Calculated properties

Formula & Space group & Case & experiment & Theory & Result \\
\hline
Y$_5$Ge$_2$O$_{12}$ & C2/m, no. 12 & - & - & PBEsol & density of states within about 0.4 eV of the Fermi energy 0.646 states/eV per atom \\
Pt-Pd-Cu compound Pt$_2$Pd$_9$Cu & P4/mmm, no. 123 & V$_{Cu}^{0}$, 48-atom cell & - & r²SCAN+SOC & density of states within about 0.4 eV of the Fermi energy 1.404 states/eV per atom \\
Sr-Ru-Sn compound SrRuSn$_3$ & I4mm, no. 107 & Pb$_{Sn}$ (6-fold site), 1 in 15 & - & PBEsol & substitution energy E$_{sub}$ 0.54 eV \\
Pb$_2$Sn$_4$S$_4$TeSe & Cm, no. 8 & - & - & r2SCAN & average distance between Pb and its 6 nearest neighbours 3.084 Å \\
HfZrTi$_2$N$_4$ (hafnium zirconium titanium nitride) & P4/mmm, no. 123 & Mo$_{Ti}$, 1 in 8 & - & optB88-vdW & density of states within about 0.4 eV of the Fermi energy 0.470 states/eV per atom \\
NiRh2S4 & I41/amd & Co substituting for Ni, 1 in 4 & - & PBEsol & density of states within about 0.4 eV of the Fermi energy 0.568 states/eV per atom \\
LaTaN$_2$O & Pbcm, no. 57 & (010)-oriented surface, 8.4 Å film & bulk LaTaN2O (alloy, Imma): band gap = 2.0 eV (optical measurement) & PBEsol & theoretical minimum vertical band gap 1.853 eV \\
MgSO$_4$ & I4$_1$/amd, no. 141 & (110)-oriented surface, 11.6 Å film & - & PBEsol & theoretical bandgap energy 5.23 eV \\
KNaAuAsO$_4$ & I$\bar{4}$, no. 82 & - & - & PBEsol & volume per atom 15.1 Å3/atom \\
Fe-Co-Pd-Ni compound Fe$_6$Co$_4$PdNi & P4mm, no. 99 & - & - & v2-sregTM & density of states within about 0.4 eV of the Fermi energy 0.771 states/eV per atom; spin polarization near E$_F$ -65.15 %; max. atomic spin moment m$_s$ 2.912 μB \\
BaZnGe (barium zinc germanide) & Cmcm, no. 63 & - & - & EV93 & density of states within about 0.4 eV of the Fermi energy 0.316 states/eV per atom \\
NbWMo$_2$Si$_2$Ge$_6$ & Imm2, no. 44 & - & - & LDA & formation energy from the elements -0.29 eV per atom \\